Computed values

With HSE06, we obtain for trigonal Rb₂PtC₂ (space group P3̄m1, no. 164) a volume of 27 Å3/atom. Measurements on it find a volume of 26.08 Å³/atom (diffraction). Calculations on orthorhombic Na₃VS₂Se₂ (space group Cmm2, no. 35) with PBEsol yield a volume of 41 Å3/atom. Calculations on NbFe4Au (space group F-43m) with MACE-MPA-0 (machine-learned potential) yield a volume of 13 Å3/atom. With PBEsol, we obtain for trigonal MgLaNi₂Bi₂ (space group P3̄m1, no. 164) a volume of 21 Å3/atom. Calculations on TaWMoP3 (space group R3) with HSE06 yield a volume of 15 Å3/atom. Calculations on CaMg2Bi2 (space group P-3m1) (+1.5% biaxial strain in the (0001) plane) with LDA yield a volume of 29 Å3/atom. When unstrained CaMg2Bi2 (P-3m1) is measured, the volume is 29.76 Å³/atom (diffraction). With r2SCAN+rVV10, we obtain for ScHf2Zr2 (space group C2/m) a volume of 23 Å3/atom. With r2SCAN, we obtain for rhombohedral Li₂HfBr₆ (space group R3̄, no. 148) a volume of 28 Å3/atom. Calculations on Cr3Si-type Mo₃Pt with PBEsol yield a volume of 15 Å3/atom. In experiments on Mo3Pt (Pm-3n), the volume is 15.50 Å³/atom (diffraction). With r2SCAN, we obtain for Mg2CdZnTe4 (space group P-4m2) a volume of 33 Å3/atom. With PBEsol, we obtain for PrTeF (space group P4/nmm) a volume of 22 Å3/atom. Calculations on orthorhombic TaW (space group Cmmm, no. 65) with EAM (force field) yield a volume of 17 Å3/atom. With r2SCAN, we obtain for Ta2WVC4 (space group Pmm2) a volume of 11 Å3/atom. With LDA, we obtain for tetragonal Mg₄Zn₂GeO₈ (space group I4/mmm, no. 139) a volume of 10 Å3/atom. Calculations on trigonal WAlC₂ (space group P3m1, no. 156) with LAK yield a volume of 13 Å3/atom. Calculations on Heusler HfCo₂Ga (-3% strain applied along the [111] axis) with HSE12 (remark: doubtful) yield a volume of 15 Å3/atom. With r2SCAN, we obtain for Sr2CuO3 (space group Immm) (+1% uniaxial strain along [001]) a volume of 15 Å3/atom. Experiment gives unstrained Sr2CuO3 (Immm) a volume of 14.54 Å³/atom (diffraction). Calculations on rhombohedral BeCdZn₂Te₄ (space group R3m, no. 160) with SevenNet-0 (machine-learned potential) yield a volume of 29 Å3/atom. With HSE06, we obtain for tetragonal Zn₂SnSiAs₄ (space group I4̄2m, no. 121) a volume of 23 Å3/atom. Calculations on cubic Ba₂AlNbO₆ (space group Fm3̄m, no. 225) with SevenNet-0 (machine-learned potential) yield a volume of 13 Å3/atom. With PET-OMAD-S (machine-learned potential), we obtain for Si2CGe (space group R3m) a volume of 15 Å3/atom. Calculations on MgLaScCd (space group F-43m) with HSE06 yield a volume of 27 Å3/atom. With PET-OMat-S+D3(BJ) (machine-learned potential), we obtain for rhombohedral MgVI₄ (space group R3̄m, no. 166) (+2.4% strain applied along the [112̄0] axis) a volume of 33 Å3/atom. With LDA, we obtain for hexagonal ZrSSe (space group P6₃mc, no. 186) a volume of 23 Å3/atom.